Simulation summary

We ran r²SCAN+rVV10 on BaNi2GeP (Cmcm) (no spin) and found that its energy of formation is -0.71 eV per atom.
When KLiV2O6 (Fdd2) is calculated with r²SCAN, the net moment is 0.00 μB per atom.
We ran r²SCAN+D4 on V4Se5S4I4 (P4/nmm, #129) and found that its density is 4.07 g/cm³.
When Y4Si2Te9 (C2/m) is calculated with r²SCAN+rVV10, the density is 5.11 g/cm³, the energy above competing phases is 6 meV/atom and the cohesive energy is 4.46 eV/atom.
When A-site-ordered perovskite LuCu3Fe4O12 is calculated with r²SCAN+U, the volume is 9.9 Å³ per atom. Experiment gives LuCu3Fe4O12 (Im-3) a volume of 9.74 Å³/atom (300 K, diffraction).
When SrEuRh4P4 (P4/mmm) is calculated with r²SCAN, the density is 7.44 g/cm³, the energy above competing phases is 69 meV/atom, the cohesive energy is 4.99 eV/atom and the states at Fermi level is 0.47 per eV per atom.
When TlAuTe2 (P4/mbm, #127) is calculated with HSE06, the theoretical least direct gap is 0.90 eV.
When YFe4Al8 (I4/mmm, #139) is calculated with r²SCAN, the net moment is 0.54 μB per atom.
We ran r²SCAN on AcMn2Ge2 (I4/mmm, #139) and found that its energy given off on taking up N2 is 1.52 eV per molecule and its mass that the first step takes up as N2 is 3.9 %.
We ran r²SCAN+U on Ba2MnInO5 (Ima2, #46) and found that its energy of formation is -2.43 eV per atom.
We ran r²SCAN on Mn6FeIr2Ga (I41md, #109) and found that its volume is 13.7 Å³ per atom.
When PtSnI6 (R-3, #148) is calculated with HSE06, the theoretical band gap is 0.59 eV.
We ran HSE06 on LiBeBO3 (Cc, #9) and found that its theoretical least direct gap is 8.48 eV.
We ran optB86b-vdW on PdSeS (P212121, #19) and found that its energy of formation is -0.27 eV per atom.
When AgPS3 (C2/m, #12) is calculated with r²SCAN, on the structure from r²SCAN+D4, of the electrons alone, the refractive index in r2SCAN is 2.488 and the birefringence in r2SCAN is 0.324.
We ran r²SCAN+U on Ac2CuTiO6 (P21/c, #14) and found that its density is 8.60 g/cm³ and its energy above competing phases is -11 meV/atom.
When CsMgAs (P4/nmm, #129) is calculated with r²SCAN, the volume is 31.1 Å³ per atom.
When arsenopyrite-type RuSbS is calculated with GGA-PBE, the density is 7.51 g/cm³, the energy above competing phases is -50 meV/atom and the cohesive energy is 4.61 eV/atom. In the lab, it shows a density of 7.76 g/cm³ (arsenopyrite type, 298 K, X-ray density).
When Ca3Mn2Fe3O12 (P1, #1) is calculated with r²SCAN, the volume is 11.7 Å³ per atom.
We ran GGA-PBE on Bi2Te3 (R-3m) and found that its volume is 36.9 Å³ per atom. Experimentally, Bi2Te3 (R-3m) has a volume of 33.95 Å³/atom (diffraction).
When Tl2BiInO4 (C2/c, #15) is calculated with r²SCAN, the density is 8.45 g/cm³, the energy above competing phases is 26 meV/atom and the cohesive energy is 3.74 eV/atom.
We ran HSE06 on Zr3N2Se2Br2 (P-3m1, #164) and found that its theoretical band gap is 0.78 eV.
We ran HSE06 on CsNa2H2F (Immm, #71) and found that its theoretical band gap is 3.76 eV.
We ran r²SCAN on Ba2PtH2 (I4/mmm, #139) and found that its energy of formation is -0.64 eV per atom.